DFT results

orthorhombic FeRhNi₄ (Amm2, orthorhombic) | DFT-r2SCAN | net spin moment: 1.1 μ_B/atom
tetragonal Co₂Al₃ (I4/mmm, tetragonal), at p = 4.5 GPa | DFT-HSE06 | net spin moment: 0.2 μ_B/atom
monoclinic copper(II) hexafluorozirconate (P2₁/c, monoclinic) | LDA (VWN) | net spin moment: 0.0 μ_B/atom
orthorhombic Pt₄NiAl₂Co₃ (Amm2, orthorhombic) | HISS | net spin moment: 0.7 μ_B/atom
hexagonal PuIr₃B₂ (P6/mmm, hexagonal) | r2SCAN+SOC | net spin moment: 0.8 μ_B/atom
rhombohedral NaIn₂TiCl₆ (R3̄, rhombohedral) | DFT-r2SCAN | net spin moment: 0.1 μ_B/atom
monoclinic VTiNbS₆ (Cm, monoclinic), -0.75% strain applied along the [010] axis | rev-vdW-DF2 | net spin moment: 0.2 μ_B/atom
Y2MnS4 (Fd-3m) | DFT-PBEsol | net spin moment: 0.7 μ_B/atom
tetragonal Hf₂MoCo₆Al₃ (P4/mmm, tetragonal), +2.4% equibiaxial strain in (001) | DFT-PBEsol | net spin moment: 0.3 μ_B/atom
trigonal FeCu₃C₆N₆ (P3̄1m, trigonal) | WC | net spin moment: 0.1 μ_B/atom
Mn4GaAlN2 (P-6m2), on the lattice of Ti4GaAlN2 | optPBE-vdW | net spin moment: 1.3 μ_B/atom
CeRu2As2 (I4/mmm) | DFT-HSE06 | net spin moment: 0.2 μ_B/atom; vs measured: saturation moment per atom = 0.234 μB (powder, in a saturating field, along c, 2 K, high-field magnetisation along the easy axis)
monoclinic Ca₂MnBiO₆ (C2/m, monoclinic), -0.8% strain applied along the [010] axis | DFT-HSE06 | net spin moment: 0.4 μ_B/atom
rhombohedral Fe₃CuSi₄ (R3, rhombohedral) | rMS-RPBEl | net spin moment: 0.2 μ_B/atom
Mo2Pd3Au3 (Pmmn) | DFT-r2SCAN (remark: doubtful) | net spin moment: 0.1 μ_B/atom
tetragonal Mo₈Co (I4/mmm, tetragonal) | DFT-PBEsol | net spin moment: 0.3 μ_B/atom
cubic Ba₂RuFeO₆ (Fm3̄m, cubic), +0.75% strain applied along the [111] axis | DFT-HSE06 | net spin moment: 0.8 μ_B/atom
C6H23N3NiO7Te (P-1) | rVV10+U | net spin moment: 0.0 μ_B/atom
tetragonal MnFe₄Pd₂Ni (P4/mmm, tetragonal), ε = +2.4% along [100], all other strain components zero | TPSS | net spin moment: 2.0 μ_B/atom
orthorhombic Co₂PtNi (Pmma, orthorhombic), at p = 8 GPa | DFT-PBEsol | net spin moment: 1.0 μ_B/atom
L10 NiFe (P4/mmm, tetragonal), +1.5% strain applied along the [110] axis | DFT-r2SCAN | net spin moment: 1.8 μ_B/atom; vs measured: unstrained NiFe (alloy, Fm-3m): saturation moment per atom = 1.64 μB (magnetic induction)
tetragonal EuLiTeF (P4/nmm, tetragonal) | DFT-r2SCAN | net spin moment: 1.8 μ_B/atom
RuAg2Cu3 (P3m1), +2.4% biaxial strain in the (0001) plane, other dimensions held | r2SCAN-L (remark: doubtful) | net spin moment: 0.2 μ_B/atom
Mn2Au4Pd3 (C2/m), on the lattice of Mn2Au4Cu3 | DFT-HSE06 | net spin moment: 1.0 μ_B/atom
orthorhombic Fe₅Ni₆Al (Immm, orthorhombic), +0.75% strain applied along the [001] axis | DFT-r2SCAN | net spin moment: 1.4 μ_B/atom
Sc4WMn5 (P4/mmm), spins ferromagnetic | DFT-PBEsol (remark: doubtful) | net spin moment: 0.5 μ_B/atom
tetragonal CoAg₂Cu₂ (I4/mmm, tetragonal) | DFT (LDA) | net spin moment: 0.3 μ_B/atom
tetragonal Pt₅NiAs (P4/mmm, tetragonal) | DFT-PBEsol | net spin moment: 0.0 μ_B/atom
ReF6 (R-3), on the lattice of MnF6 | GAM | net spin moment: 0.1 μ_B/atom
tetragonal UAuSb₂ (P4/nmm, tetragonal), +3% equibiaxial strain in (001) | SOGGA | net spin moment: 0.0 μ_B/atom; vs measured: unstrained UAuSb2 (P4/nmm): saturation moment per atom = 0.2 μB (1.9 K, spontaneous magnetization)
orthorhombic V₂Ir₅Mn (Amm2, orthorhombic), cell parameters taken from Ta₂Ir₅Mn | DFT-PBEsol | net spin moment: 0.2 μ_B/atom
rhombohedral Co₃Ni₂AgIn₂ (R3m, rhombohedral) | r2SCAN+rVV10 | net spin moment: 0.8 μ_B/atom